DFT results

When Zn₂CaSb₂ (P3̄m1) is calculated with DFT-r2SCAN (remark: doubtful: the gap is so narrow that the bands may be crossed or inverted), the computed energy band gap is 0.12 eV. As measured, Zn2CaSb2 (P-3m1) has a band gap of 0.26 eV (polycrystal, thermal gap from the Seebeck maximum).